First-principles data

Experimentally, Sc2Zr5O13 (R-3) has a density of 5420 kg/m³. With r2SCAN meta-GGA, we obtain for Sc2Zr5O13 (R3) a density of 5.48 g/cm³, an energy above competing phases of 42 meV/atom and a cohesive energy of 7.40 eV/atom.

Measurements on PrSi (Pnma) find a density of 5.84 g/cm³ (FeB type, X-ray density). With r2SCAN meta-GGA, we obtain for PrSi (Pnma) a density of 5.66 g/cm³, an energy above competing phases of -38 meV/atom and a states at Fermi level of 0.66 per eV per atom.

With r2SCAN meta-GGA, we obtain for K2Pd2Sb (R-3m) a net magnetic moment of 0.00 μB/atom.

With r2SCAN meta-GGA, we obtain for the (130) Y2CoSn6 surface (Cmmm) (no spin) a work function of 4.33 eV.

With r2SCAN meta-GGA, we obtain for the (103) MnCoAl2 surface (P4/mmm) a work function of 4.39 eV.

With r2SCAN+rVV10, we obtain for Li2Sr2Nb3O10 (I4/mmm) a formation energy of -3.03 eV/atom.

With r2SCAN+rVV10, we obtain for Ba3SiO5 (I4/mcm) an elongation of the equilibrium shape of 1.08, a flatness of the equilibrium shape of 1, a share of the equilibrium shape on its main form of face of 49 %, a mean surface energy of the equilibrium shape of 0.97 J/m², a formation energy of a 5 nm particle of -3.101 eV per atom and a sphericity of the equilibrium shape of 0.932.

With r2SCAN meta-GGA, we obtain for Mg3Rh5B2 (P4/mbm) a formation energy of -0.60 eV/atom.

With r2SCAN meta-GGA, we obtain for the (001) surface of Ag2HgSiO4 (I-4) (remark: perhaps lowered by a distortion) a surface energy of 0.88 J/m2.

With r2SCAN+rVV10, we obtain for CsNa5Bi2 (P3m1) a shear modulus of 7 GPa and a Young's modulus of 19 GPa.

With r2SCAN meta-GGA, we obtain for the (101) Sr2ZnMoO6 surface (I4/m) a surface energy of 1.02 J/m2.

Calculations on Zr3NiO (Cmcm) with r2SCAN meta-GGA yield a formation energy of -1.40 eV/atom.

Calculations on a dilute C solute in Zr2TiN3 (Immm) with DFT (PBEsol) yield a heat of solution of C on N's site of -0.89 eV, a heat of solution of C on N's site at saturation of 0.01 eV and a change of volume by one atom of C on N's site of 1.8 Å³.

Calculations on the (31-2) Ag8In3 surface (C2/m) with r2SCAN meta-GGA yield a surface energy of 0.74 J/m2.

With HSE06 hybrid DFT, we obtain for Sr3Sc(BO3)3 (R-3) a theoretical least direct gap of 6.73 eV and a theoretical band gap with spin-orbit coupling of 6.66 eV.

Calculations on Bi4GeSe7 (P-3m1) with HSE06 hybrid DFT yield a theoretical least direct gap of 0.90 eV and a theoretical band gap with spin-orbit coupling of 0.27 eV.

With r2SCAN meta-GGA, we obtain for CaSiF6 (Fm-3m) a net magnetic moment of 0.00 μB/atom.

With HSE06 with spin-orbit coupling, we obtain for HgIn2S4 (Fd-3m) an excess of the least direct gap over the band gap by HSE06 with spin-orbit coupling of 0.24 eV and a narrowing of HSE06's band gap by spin-orbit coupling of 0.00 eV.

Calculations on Y7NbMo8F48 (P-1) with r2SCAN+U (remark: the magnetic order is undecided) yield a net magnetic moment of 0.06 μB/atom.

With G0W0 with spin-orbit coupling, we obtain for BiGaSe3 (Ama2) a theoretical band gap of 1.71 eV.

With DFT (PBEsol), we obtain for Pa15SnN16 (Im-3m) a formation energy of -1.59 eV/atom.

With r2SCAN meta-GGA, we obtain for the (111) surface of Pd2MnSn (Fm-3m) a surface energy of 1.34 J/m2.

With r2SCAN+rVV10, we obtain for the (102) surface of SbAs3Te6 (P21/m) a surface energy of 0.28 J/m2.

Calculations on RbGeI3 (Pm-3m) with G0W0 with spin-orbit coupling yield a theoretical band gap of 0.65 eV.

Calculations on the (01-18) Mg3Ag4In surface (R-3m) with r2SCAN meta-GGA yield a surface energy of 0.85 J/m2.

With r2SCAN+U, we obtain for the (110) La3VO6 surface (Cmc21) a surface energy of 0.79 J/m2.

Experimentally, HfSiO4 (I41/amd) has a volume of 10.73 Å³/atom (diffraction). With r2SCAN meta-GGA, we obtain for zircon-type HfSiO4 a volume of 10.8 Å³/atom.

Calculations on ScFe10Si2 (Immm) with r2SCAN meta-GGA yield a largest atomic moment of 2.81 μB, a magnetisation of 1.69 T, a size of the spin polarisation at Fermi level of 16 % and a lead of parallel spins over the best other order of 155 meV per magnetic atom.

In the lab, Eu (Im-3m) shows a volume of 48.86 Å³/atom (diffraction). Calculations on hexagonal close-packed Eu with r2SCAN meta-GGA yield a volume of 42.7 Å³/atom.

Calculations on Hg7Cd24RuTe32 (P-42m) with r2SCAN+rVV10 yield a volume of 34.4 Å³/atom.

With r2SCAN meta-GGA, we obtain for Nb4ON3 (I4/mmm) a volume of 10.8 Å³/atom.

Measurements on MgGeO3 (Pbca) find an optical gap of 5.68 eV (polycrystal, 295 K, diffuse reflectance). With HSE06 hybrid DFT, we obtain for ilmenite-type MgGeO3 a theoretical least direct gap of 6.08 eV and a theoretical band gap with spin-orbit coupling of 5.94 eV.